At the r2SCAN+D3 level, CsBiGeS4 [P21/c] shows a lattice parameter a of 6.556 Å, a b of 6.858 Å, a lattice parameter c of 19.046 Å and a ∠(a, c) of 111.48 deg.
According to PBE+D3, infinite-layer NiLaO2 has a lattice parameter a of 3.934 Å and a lattice parameter c of 3.350 Å. Experiment gives it a = 3.958, c = 3.363 Å (infinite-layer tetragonal, 300 K, powder XRD).
According to vdW-DF3-opt2, alpha-Ta2SrO6 has a lattice parameter a of 11.064 Å, a b of 7.644 Å and a lattice parameter c of 5.613 Å. As measured, it has a = 11.013, b = 7.632, c = 5.621 Å (diffraction, on the paper's own axes).
At the LAK level, B2 AuY shows a lattice parameter a of 3.644 Å. Measurements on it find a = 3.559 Å (CsCl type, 298 K).
According to optB88-vdW, K2EuGeSe5 [P21/c] has a lattice parameter a of 11.868 Å, a b of 9.960 Å, a lattice parameter c of 8.813 Å and a ∠(a, c) of 89.61 deg.
According to revPBE+D3, Be4B [P4/nmm] has a lattice parameter a of 3.258 Å and a lattice parameter c of 6.808 Å. Measurements on it find a = 3.369, c = 7.05 Å (diffraction).
According to BEEF-vdW, α-alane (AlH3) has a lattice parameter a of 4.578 Å and a lattice parameter c of 11.846 Å. In experiments on it, a = 4.449, c = 11.804 Å (α).
At the MS2 level, Heusler SnMnCo2 shows a lattice parameter a of 5.914 Å. When it is measured, a = 6 Å (L21, 298 K).
At the vdW-DF-cx level, bismuthinite (Bi2S3) [Pnma] shows a lattice parameter a of 11.155 Å, a b of 3.978 Å and a lattice parameter c of 10.970 Å. Measurements on it find a = 11.354, b = 3.991, c = 11.188 Å (diffraction, on the paper's own axes).
At the revTPSS level, cubic double perovskite WZnBa2O6 shows a lattice parameter a of 8.125 Å. When it is measured, a = 8.118 Å (powder XRD).
At the vdW-DF-cx level, SbSBr [Pnma] shows a lattice parameter a of 8.161 Å, a b of 3.924 Å and a lattice parameter c of 9.746 Å. Experimentally, SbSBr (Pnma) has a = 8.26, b = 3.97, c = 9.79 Å (diffraction, on the paper's own axes).
At the vdW-DF-cx level, SnMgSrSe4 [Fdd2] shows a lattice parameter a of 21.626 Å, a b of 21.849 Å and a lattice parameter c of 13.405 Å. When SnMgSrSe4 (Fdd2) is measured, a = 21.76, b = 21.858, c = 13.406 Å (293 K, diffraction, on the paper's own axes).
At the r2SCANh level, zircon-type ZrSiO4 shows a lattice parameter a of 6.608 Å and a lattice parameter c of 5.975 Å. In the lab, it shows a = 6.604, c = 5.979 Å (zircon, 298 K, X-ray diffraction).
According to r2SCAN0, rock-salt LaTe has a lattice parameter a of 6.470 Å. As measured, it has a = 6.43 Å (NaCl structure, X-ray powder diffraction).
According to AM05, SnSr2Se5 [P21212] has a lattice parameter a of 12.074 Å, a b of 16.503 Å and a lattice parameter c of 8.604 Å. Measurements on it find a = 12.028, b = 16.541, c = 8.611 Å (293 K, diffraction, on the paper's own axes).
At the r2SCAN+D4 level, Al5Er3O12 [Ia-3d] shows a lattice parameter a of 11.905 Å. As measured, Al5Er3O12 (Ia-3d) has a = 11.993 Å (293 K, diffraction).